First-principles data

zincblende boron antimonide; HSEsol; calculated band gap 1.17 eV
Cs2Ba3P4O14 [P2_12_12_1, no. 19], at the r²SCAN equilibrium geometry; LC-ωPBE; calculated band gap 12.14 eV
rubidium metaborate [R-3c, no. 167]; PBE0; calculated band gap 6.34 eV
zircon-type holmium vanadate; HSEsol (remark: 4f levels left out); calculated band gap 4.57 eV [observed: band gap = 3.79 eV (optical absorption)]
caesium silver bismuth chloride double perovskite [Fm-3m, no. 225]; r2SCAN-L; calculated band gap 2.12 eV [observed: band gap = 2.77 eV (double perovskite)]
Nowotny–Juza lithium zinc nitride; DFT-HSE06; calculated band gap 1.89 eV [observed: band gap = 1.91 eV (at an unstated temperature)]
NaBa2Cu3S5 [C2/m], on the r2SCAN structure; B3LYP; calculated band gap 1.92 eV
potassium hexaboride [Pm-3m, no. 221]; DFT-PBE; calculated band gap 0.00 eV
orthoferrite samarium ferrite; vdW-DF3-opt2 (remark: 4f levels left out); calculated band gap 0.47 eV [observed: optical gap = 2.06 eV]
1T-PtS2 [P-3m1]; MS2; calculated band gap 1.60 eV [observed: band gap = 0.95 eV]
CoS2 [Pa-3]; DFT-HSE06; calculated band gap 0.13 eV [observed: band gap = 0 eV (a metal, no gap)]
NbS2Cl2 [C2/m], on the r2SCAN+rVV10 structure; TASK; calculated band gap 1.92 eV [observed: band gap = 1.89 eV (single crystal, 298 K, indirect, optical absorption)]